Simulation summary

rhombohedral In4Te3 [#166] was studied in r2SCAN meta-GGA, where its DOS within ~0.2 eV of EF equals 0.453 states/eV per atom.
monoclinic Se [#12] was studied in r2SCAN meta-GGA (remark: doubtful: the k-mesh, or the interpolation on it, may be too coarse), where its DOS within ~0.2 eV of EF equals 0.101 states/eV per atom.
Co3Mn2S2 [R-3m] (-1.5% biaxial strain in the (0001) plane) was studied in DFT (PBEsol), where its lattice constant a equals 4.949 Å, its c equals 12.06 Å, its D_calc equals 6.832 g/cm^3, its ⟨dNN⟩ equals 2.217 Å, its d_min(Mn–first shell) equals 2.453 Å and its longest Mn–neighbour distance in the first coordination sphere equals 2.474 Å.
Within DFT (PBEsol), trigonal TiMo3Al2C2 [#156] (uniaxial [0001] strain of +1%) is found to have an E_strain of 1.071 meV/atom and a uniaxial stress (+ tensile, − compressive) of 2.665 GPa.
orthorhombic TiWAl2 [#47] was studied in PET-OMat-S (machine-learned potential), where its V/N equals 15.7 Å³ per atom.
Within DFT (PBE), rhombohedral ScIn2GaO6 [#146] (uniaxial [1-100] strain of +1%) (remark: doubtful) is found to have an orientationally averaged effective hole mass (harmonic average) of 1.974 m₀.
rhombohedral W2Si3C5 [#160] was studied in DFT (PBEsol), where its lattice constant a equals 3.097 Å, its c equals 40.62 Å, its D_calc equals 7.559 g/cm^3, its ⟨dNN⟩ equals 1.925 Å, its d_min(C–first shell) equals 1.885 Å and its longest C–neighbour distance in the first coordination sphere equals 2.100 Å.
tetragonal Pt5InAs [#123] was studied in r2SCAN meta-GGA, where its V/N equals 16.4 Å³ per atom.
In experiments on Cu (Fm-3m), the volume is 11.81 Å³/atom (diffraction). fcc Cu was studied in rev-vdW-DF2, where its V/N equals 11.5 Å³ per atom.
Within DFT (PBEsol), tetragonal Si5C3Ge2 [#119] (uniaxial [001] strain of +1.2%) is found to have a V/N of 13.8 Å³ per atom.
Within r2SCAN meta-GGA, tetragonal Si2C3 [#119] (uniaxial [001] strain of -2.4%) is found to have a V/N of 9.3 Å³ per atom.
CaTiCd4Sb4 [P2/m] (-2.4% uniaxial strain along [010]) was studied in PET-OMat-S (machine-learned potential), where its V/N equals 27.5 Å³ per atom.
Measurements on FePt (P4/mmm) find a net moment of 1.7 μB/atom. fct FePt was studied in WC, where its magnetic moment equals 1.61 μ_B/atom.
When SnO2 (cassiterite, P42/mnm) is measured, the density is 6.99 g/cm³ (gem-quality mineral). anatase-type SnO2 [I41/amd] was studied in DFT (PBEsol), where its D_calc equals 6.050 g/cm^3, its ⟨dNN⟩ equals 2.065 Å, its lattice constant a equals 4.015 Å, its c equals 10.27 Å and its mean Sn-site bond distance (CN = 5) equals 2.068 Å.
trigonal ordered WS0.25Se1.75 [#156] (uniaxial [11-20] strain of -2%) was studied in PBE+D3(BJ), where its lattice constant a equals 3.256 Å, its c equals 25.50 Å, its D_calc equals 9.478 g/cm^3, its ⟨dNN⟩ equals 2.506 Å, its d_min(Se–first shell) equals 2.523 Å and its longest Se–neighbour distance in the first coordination sphere equals 2.546 Å.
Within DFT (PBEsol), a two-dimensional structure of As2Se3 (-0.8% uniaxial strain along the shortest lattice vector) is found to have a valence band maximum below the vacuum level of 5.19 eV.
CuAu-ordered Ga0.5Al0.5N was studied in WC, where its calculated Eg (direct) equals 2.778 eV.
When GaAl3O6 (alloy, R-3c) is measured, the band gap is 7.88 eV (film, XPS energy-loss onset). Within GW (G0W0 from PBE), GaAl3O6 [R3] is found to have a calculated Eg (direct) of 7.036 eV.
Experimentally, Ag3Sb (Pmm2) has a formation enthalpy of -0.5199 kJ/mol (powder, EMF). Within DFT (PBEsol), dyscrasite (Ag3Sb) [#25] is found to have an enthalpy of formation of 0.07 eV atom⁻¹.
Within DFT (PBE), HfZr2TiS8 [P-4m2] is found to have an enthalpy of formation of -1.23 eV atom⁻¹.
Within DFT (PBEsol), cubic CsRbO [#216] is found to have an orientationally averaged effective hole mass (harmonic average) of 2.331 m₀, an isotropic shear modulus μ (Hill approximation) of 6.22 GPa, an isotropic Young's modulus in the Voigt–Reuss–Hill (VRH) scheme of 17.31 GPa, a c11 of 64.86 GPa and a c12 of 7.25 GPa.
Within r2SCAN+rVV10, Sn9Si3O16 [C222] (-1.5% biaxial strain in the (001) plane) is found to have an electron band mass of 0.47 m₀.
Within HSE03, a two-dimensional structure of ordered GaSe0.5S0.5 (isotropic in-plane strain of -2%) is found to have a calculated band gap Eg of 2.84 eV.
monoclinic Ge11C [#8] was studied in SevenNet-0 (machine-learned potential), where its min. optical phonon freq. at Γ (imag. as negative) equals 45.98 cm^-1.
Within HSE06@PBE, tetragonal NaC [#142] is found to have a calculated band gap Eg of 4.59 eV.
Experiment gives KLiTe (P4/nmm) a volume of 30.12 Å³/atom (diffraction). Within SevenNet-l3i5 (machine-learned potential), tetragonal KLiTe [#129] is found to have a V/N of 30.4 Å³ per atom.
orthorhombic SnGe2O6 [#21] was studied in DFT-LDA, where its enthalpy of formation equals -1.69 eV atom⁻¹.
trigonal ordered GaTe0.25Se0.75 [#156] (+2.4% (0001) biaxial strain) was studied in PET-OMat-S+D3(BJ) (machine-learned potential), where its V/N equals 26.5 Å³ per atom.
Within DFT-LDA, monoclinic Zr2TaCo3 [#8] (at the lattice parameters of Ti2TaCo3) is found to have a DOS within ~0.4 eV of EF of 0.812 states/eV per atom.
orthorhombic Ir2PtCuAl8 [#21] (+2.4% [001] uniaxial strain, lateral dimensions fixed) was studied in RPBE, where its calculated band gap Eg equals 0.00 eV.
Within SevenNet-0 (machine-learned potential), orthorhombic Pb2TiSnO6 [#25] (remark: without LO-TO splitting) is found to have an ω_max(Γ) of 682 cm^-1.
TaVNb2O10 [Cm] (at 5 GPa) was studied in r2SCAN meta-GGA, where its D_calc equals 5.451 g/cm^3, its ⟨dNN⟩ equals 1.843 Å and its relative volume variation equals -5.317 %.